Computed values

r2SCAN+SOC gives the (10-11) surface plane of PtAg2 (P-3m1) (film thickness 9.2 Å) an E_vac − EF of 4.6 eV. r2SCAN+D3(BJ) gives a Sb-on-S substitution in WMoSSe3 (Pmm2) (1-in-8 replacement) (remark: doubtful) a total spin moment ms of the cell of 0.250 μB and a maximum site-projected spin moment of 0.049 μB. PBEsol+D3(BJ)-ATM gives the (010) surface plane of KNa2P (Pmmn) (film thickness 9.6 Å) a conduction band minimum below the vacuum level of 2.1 eV. HSE06 predicts that a S-on-O substitution (site 2 of 3) in Al4CO4 (Cmc21) (3.12% S doping) has a computed maximum bandgap in the neighbourhood of the Fermi energy of 4.008 eV and a computed energy gap between occupied and unoccupied states of 4.008 eV. r2SCAN predicts that a neutral Hf vacancy in HfGaS (P4/nmm) (24-atom cell, from the pure elements) has a formation energy of 3.9 eV. HSE06+D3(BJ) gives a neutral S-on-Hf antisite in Hf2Zr2NbS10 (P-3m1) (calculated in a cell of 45 atoms) a density of states within about 0.4 eV of the Fermi energy of 0.148 states/eV per atom. HSE06 gives the (11-20) surface plane of MgSn2As2 (R-3m) (film thickness 8.1 Å) (remark: doubtful: this k-mesh is coarse for a metal) an ionization potential of 4.7 eV. PBEsol gives InAg (Pmma) a density of states within about 0.4 eV of the Fermi energy of 0.282 states/eV per atom and a mixing energy relative to Ag and In in the P63/mmc structure of -18.81 meV/atom. PET-OMAD-S (machine-learned potential) predicts that LaScPt2Zn (I-4m2) has a Hill-averaged shear modulus GH of 12.00 GPa, a Young's modulus E in the Hill approximation of 34.66 GPa, an elastic constant C11 of 111.3 GPa, an elastic constant C12 of 107.3 GPa, an elastic constant C13 of 85.71 GPa and an elastic constant C33 of 160.2 GPa. r2SCAN gives V2CoNi3 (C2) a crystallographic density Dx of 8.406 g cm⁻³, a mean nearest-neighbour distance of 2.470 angstrom, a lattice constant a of 4.286 angstrom, a b lattice parameter of 7.601 angstrom, a lattice parameter c of 4.285 angstrom and a conventional unit cell angle β of 107.6 degrees. HSE06 predicts that the (010) surface plane of HfTiNi2 (P21/m) (film thickness 9.9 Å) has an E_vac − EF of 4.0 eV. r2SCAN gives BaCu4As2 (R-3m) a density of states within about 0.4 eV of the Fermi energy of 0.240 states/eV per atom. PBEsol gives a Fe-on-Ni substitution in CaNi2Zn3 (P6/mmm) (1-in-12 replacement) (remark: doubtful) a density of states within about 0.4 eV of the Fermi energy of 0.483 states/eV per atom. r2SCAN gives NiPd7Al8 (R3) a density of states within about 0.4 eV of the Fermi energy of 0.286 states/eV per atom and a mixing enthalpy with respect to P213 PdAl and P213 NiAl of 11.68 meV/atom. r2SCAN+D3(BJ)-ATM predicts that a neutral vacancy on the Sc sublattice (site 2 of 2) in LiSc2TaO6 (R3) (supercell size: 70 atoms, reference: pure elements) has a formation energy of 14.6 eV. PBEsol gives YCu2Al2 (Fmmm) a volume per atom of 17 A^3/atom. PBEsol predicts that a Na-on-Sr substitution (13-fold site) in Ba5Sr5Mg2 (C2/m) (1-in-15 replacement) has an energy of substitution of 0.2 eV. LDA gives MnNiSn (F-43m) a net magnetic moment μ of 1.1 Bohr magnetons per atom. HSE06 gives a S-on-Se substitution (site 2 of 10) in a sheet of Hf3ZrTiSe10 (1-in-20 replacement) (remark: doubtful: it includes the strain energy of another functional's geometry) an energy of substitution of -0.3 eV. OFR2 gives a Sb-on-Te substitution (site 3 of 3) in ZrMoSeTe3 (P3m1) (1-in-12 replacement) a density of states within about 0.4 eV of the Fermi energy of 0.454 states/eV per atom. PET-OMat-S (machine-learned potential) gives Co7RhZn4B4 (P1) a Hill-averaged shear modulus GH of 82.39 GPa, a Young's modulus E in the Hill approximation of 214.8 GPa, a highest zone-center phonon frequency of the computed cell of 660.8 1/cm, a mixing enthalpy with respect to Cmcm Rh2ZnB and Cmcm Co2ZnB of 12.83 meV/atom, a polycrystalline Poisson's ratio ν (Hill average) of 0.304 and a polycrystalline longitudinal sound velocity of 5.976 km s⁻¹. HSE06 predicts that the (010) surface plane of Cs2Sb (Pnma) (film thickness 9.5 Å) (remark: doubtful) has a conduction band minimum below the vacuum level of 1.3 eV. r2SCAN+D3(BJ) predicts that a neutral vacancy on the Ga sublattice (site 1 of 8) in Ga8Se3S5 (P1) (calculated in a cell of 32 atoms) (remark: doubtful) has a total spin moment ms of the cell of 1 μB. HSE06 gives the (11-20) surface plane of HgSbAs (P3m1) (film thickness 9.9 Å) a computed min. direct gap of 0.748 eV. LAK gives Mg2HfPb (P4/mmm) a density of states within about 0.4 eV of the Fermi energy of 0.431 states/eV per atom. PET-OMAD-S (machine-learned potential) gives Mg4Hf3ZrCu3AgIn4 (R3m) a Hill-averaged shear modulus GH of 27.21 GPa, a Young's modulus E in the Hill approximation of 73.99 GPa, a highest zone-center phonon frequency of the computed cell of 260.4 1/cm, a mixing enthalpy with respect to P-43m Mg4Hf4Cu3AgIn4 and P-43m Mg4Zr4Cu3AgIn4 of -1.251 meV/atom, a polycrystalline Poisson's ratio ν (Hill average) of 0.360 and a polycrystalline longitudinal sound velocity of 3.894 km s⁻¹. MACE-MPA-0 (machine-learned potential) gives MnAl4 (I4/m) a formation enthalpy of -0.2 eV per atom. As measured, MnAl4 (P63/mmc) has a formation enthalpy of -108.4 kJ/mol. PBEsol predicts that a Zn-on-Ga substitution (site 2 of 3) in Ca2PtPd3Ga4 (C222) (1-in-12 replacement) has a density of states within about 0.4 eV of the Fermi energy of 0.446 states/eV per atom. HSE06 gives the (100) surface plane of Sr2Pd4As3 (I-4m2) (film thickness 6.4 Å) (remark: doubtful: it includes the strain energy of another functional's geometry) a γ_surf of 1.0 J/m2. HSE06 gives the (110) surface plane of Hf2PdCu (P4/mmm) (film thickness 6.9 Å) a computed E_gap of 0.0 eV. CAM-B3LYP predicts that neutral interstitial Cd in Cd8S7Se (Pmm2) (calculated in a cell of 32 atoms) has a computed energy gap between occupied and unoccupied states of 2.392 eV. r2SCAN+D3(BJ) gives W2Mo3Se10 (Cm) a computed min. direct gap of 1.511 eV. In experiments on Mo0.6W0.4Se2 (alloy, P63/mmc), the smallest direct gap is 1.55 eV (single crystal, 300 K, A exciton transition energy, exciton binding not added, piezoreflectance).